Simulation summary

We ran LDA on C12H12F12 [P-1] and found that its volume is 8.6 Å³ per atom. When it is measured, the volume is 10.16 Å³/atom (293 K, diffraction).
We ran SevenNet-l3i5 (machine-learned potential) on Mn3Fe3Pt2Ni4 [P2/m] (remark: doubtful: it relaxed to a cell whose proportions differ from the given one's by over 8%) and found that its shear modulus (Hill average) is 81.90 GPa, its Young's modulus (Hill average) is 220.2 GPa, its Poisson's ratio (Hill average) is 0.344, its longitudinal speed of sound in a polycrystal is 5.642 km/s, its transverse speed of sound in a polycrystal is 2.750 km/s and its elastic Debye temperature is 399.2 K.
When ScGe2SbTe5 [P3m1] (+2% biaxial strain in the (0001) plane) is calculated with rev-vdW-DF2, the energy relative to the unstrained cell is 5.554 meV/atom and the mean in-plane stress, positive in tension is 1.513 GPa.
We ran HSE06 on ZrPd2Ga [Fm-3m] and found that its density of states within about 0.2 eV of the Fermi level is 0.486 states/eV per atom and its mean Fermi velocity is 5.395 10⁵ m/s.
When Pb5Se4Te [R3m] is calculated with MN12-SX, the calculated smallest direct gap is 2.032 eV.
We ran PET-MAD-S 1.6 (machine-learned potential) on Ag5Au3 [P4/mmm] and found that its bulk modulus is 96 GPa.
We ran TPSS on Y2ScGaN4 [I-4m2] (remark: doubtful: it includes the strain energy of another functional's geometry) and found that its energy of formation is -1.31 eV per atom.
We ran PBEsol on BaCuIn [C2/m] and found that its energy of formation is -0.23 eV per atom.
When Ni9GaGe2 [I4/mmm] (I4/mmm order with 56% unlike pairs) is calculated with r2SCAN, the volume is 11.1 Å³ per atom.
When Mg3S2Te [Immm] is calculated with LDA, the calculated band gap is 0.80 eV.
When Pb3Sn3S2Se4 [P-3m1] is calculated with OFR2, the volume is 26.5 Å³ per atom.
We ran PET-OMat-S (machine-learned potential) on Ta5Ni [Cmmm] (remark: without LO-TO splitting) and found that its top optical phonon is 183 cm⁻¹.
When tetragonal perovskite SrSnO3 (-2.4% uniaxial strain along [110]) is calculated with HSE06, the calculated band gap is 3.71 eV. As measured, unstrained SrSnO3 (Pnma) has a band gap of 4.16 eV.
When MgPtSi [Pnma] is calculated with MACE-MPA-0 (machine-learned potential) (remark: without LO-TO splitting), the top optical phonon is 346 cm⁻¹.
We ran PET-MAD-S 1.6 (machine-learned potential) on Ru3Ga2B2 [Cmmm] and found that its volume is 11.3 Å³ per atom.
We ran MACE-MPA-0 (machine-learned potential) on SrV2MoO8 [C2/m] and found that its lowest optical phonon at the zone centre (negative if imaginary) is -70.40 cm⁻¹.
We ran PBEsol on Ag2Te2O7 [Imma] (+1.5% biaxial strain in the (001) plane) and found that its energy relative to the unstrained cell is 3.473 meV/atom and its mean in-plane stress, positive in tension is 3.101 GPa.
When UFe2Si2 [I4/mmm] (+1.5% biaxial strain in the (001) plane) is calculated with SevenNet-l3i5 (machine-learned potential) (remark: without LO-TO splitting), the top optical phonon is 418 cm⁻¹.
When Pb2STe [P-1] is calculated with PET-OMat-S (machine-learned potential), the volume is 31.1 Å³ per atom.
We ran PBEsol on MnPt2Co [I4/mmm] (remark: not the ground state) and found that its density is 15.70 g/cm³, its mean distance to the nearest neighbour is 2.651 Å, its lattice constant a is 3.794 Å, its lattice constant c is 7.407 Å and its mean distance from the Pt site to its 12 nearest neighbours is 2.661 Å.
When hcp Ru [P63/mmc] (+1.12% shear strain between [1-100] and [0001]) is calculated with PET-OMAD-S (machine-learned potential), the energy relative to the unstrained cell is 0.915 meV/atom and the shear stress is 1.974 GPa.
When C6H3F5O3Se [P-1] (at 0.5 GPa) is calculated with rVV10, the lowest optical phonon at the zone centre (negative if imaginary) is 18.07 cm⁻¹.
We ran PBEsol on Fe5Co2Pt2Ni [P4mm] (+2.4% biaxial strain in the (100) plane) and found that its volume is 12.3 Å³ per atom.
We ran r2SCAN on CaCuFeGe2 [I-4m2] (+2.4% biaxial strain in the (001) plane, other dimensions held) (remark: not the ground state) and found that its net moment is 0.56 μB per atom.
We ran HSE06 on wolframite-type MgWO4 [P2/c] and found that its calculated band gap is 4.88 eV. Experiment gives MgWO4 (P2/c) a band gap of 4.06 eV (wolframite, monoclinic).
When Ti2MnFe [P4/mmm] (P4/mmm order with 33% unlike pairs) is calculated with LDA, the net moment is 0.08 μB per atom.
We ran PBEsol on K3BrI2 [Imm2] (remark: doubtful) and found that its hole mass (harmonic mean over directions) is 5.066 m_e.
When C20H10N2 [P-1] (at 1.5 GPa) is calculated with non-SCC DFTB+LJ (tight binding) (remark: doubtful), the hole mass (harmonic mean over directions) is 7.659 m_e.
When CeCu2Sn2 [I4/mmm] is calculated with HSE06 (remark: doubtful: the cells may be in different spin or electronic states, so their differences needn't come from the stated change), the density of states within about 0.2 eV of the Fermi level is 0.255 states/eV per atom.
We ran HSE06 on ScTaO4 [P21] (+1.5% shear strain between [100] and [010]) and found that its calculated smallest direct gap is 4.698 eV.
When TiRhCuSn [F-43m] is calculated with HSE06 (remark: doubtful: the gap is so narrow that the bands may be inverted), the mean electron mass is 1.17 electron masses.
We ran PET-OMat-S (machine-learned potential) on CuCo4 [I4/m] (remark: without LO-TO splitting) and found that its top optical phonon is 256 cm⁻¹.